DFT results

With r²SCAN, we obtain for the (100) tetragonal SnCdNaKS4 surface (#82) (7.0 Å thick film) a theoretical VBM–CBM gap of 2.53 eV.
With GGA-PBEsol, we obtain for the (010) monoclinic HgAg2GeSSe3 surface (#8) (16.6 Å thick film) a theoretical VBM–CBM gap of 0.51 eV.
Calculations on the (100) orthorhombic Cu2GeSTe2 surface (#44) (6.2 Å thick film) with GGA-PBEsol yield a theoretical VBM–CBM gap of 0.00 eV.
With r2SCAN+D3(BJ), we obtain for the (10-10) surface of Ca3RhIn3Ge2 (P-62m) (6.3 Å film) a theoretical VBM–CBM gap of 0.00 eV.
With r2SCAN+SOC, we obtain for the (010) monoclinic GaInS2Se surface (#8) (5.7 Å thick film) a theoretical VBM–CBM gap of 2.10 eV.
Calculations on Cs2NaFeCl6 double perovskite (Fm-3m) with r²SCAN yield a theoretical VBM–CBM gap of 1.66 eV. Experiment gives it an optical gap of 2.48 eV (at 90 K, by optical absorption, on a single crystal).
With HSE, we obtain for In2Al3N5 (C2) a theoretical VBM–CBM gap of 3.02 eV.
With HISS+SOC, we obtain for the (100) tetragonal CuHfGe2 surface (#129) (9.4 Å thick film) a theoretical VBM–CBM gap of 0.00 eV. Experimentally, bulk CuHfGe2 (P4/nmm) has a band gap of 0 eV (a metal, no gap).
With GGA-PBEsol, we obtain for the (010) orthorhombic distrontium cerate surface (#55) (15.4 Å thick film) a theoretical VBM–CBM gap of 2.26 eV.
Calculations on monoclinic GaAl2InAs2Sb2 (#8) with r2SCANh yield a theoretical VBM–CBM gap of 1.19 eV.
With r2SCAN+rVV10, we obtain for monoclinic Pb3SSeTe (#11) a theoretical VBM–CBM gap of 1.15 eV.
Calculations on a (001) thin film of LaCa4Se5 (slab thickness ca. 15 Å, Miller indices {100} referred to the underlying cubic lattice) with PBEsol+D3(BJ) yield a theoretical VBM–CBM gap of 0.00 eV.
With HSE, we obtain for the (010) orthorhombic Co3FeGe surface (#63) (14.1 Å thick film) a theoretical VBM–CBM gap of 0.00 eV.
Calculations on the (100) surface of BaCoAuP (P4/nmm) (7.6 Å film) with BEEF-vdW yield a theoretical VBM–CBM gap of 0.00 eV.
With HSE, we obtain for a (110) film of Y2NiIn (about 7 Å thick (on the ordered crystal's own axes), with Al for the outermost In) a theoretical VBM–CBM gap of 0.00 eV.
With HSE, we obtain for the (100) orthorhombic MoTaHf2Si2 surface (#31) (5.3 Å thick film) a theoretical VBM–CBM gap of 0.00 eV.
Calculations on LiTaNb2O8 (P-1) with DD-RSH-CAM yield a theoretical VBM–CBM gap of 5.85 eV.
Calculations on the (11-20) trigonal In3AuCo surface (#156) (9.0 Å thick film) with BEEF-vdW yield a theoretical VBM–CBM gap of 0.00 eV.
Calculations on the (010) orthorhombic sodium peroxide surface (#71) (4.8 Å thick film) with HISS yield a theoretical VBM–CBM gap of 3.83 eV.
Calculations on a (010) thin film of Sc6SiSe5 (approx. thickness: 12 Å, orientation: {110} (parent cubic basis), substitution: Al for outermost Sc) with HSE yield a theoretical VBM–CBM gap of 0.00 eV.
Calculations on LaB2C2 (P4/mbm) with GGA-PBEsol yield a theoretical VBM–CBM gap of 0.00 eV.
With HSE12, we obtain for the (100) tetragonal PtIrYSi2 surface (#129) (8.2 Å thick film) a theoretical VBM–CBM gap of 0.00 eV.
Calculations on orthorhombic Sr3BaSeTe3 (#38) with r²SCAN yield a theoretical VBM–CBM gap of 2.10 eV.
With HSE03, we obtain for ScAlCl6 (R3) a theoretical VBM–CBM gap of 5.01 eV.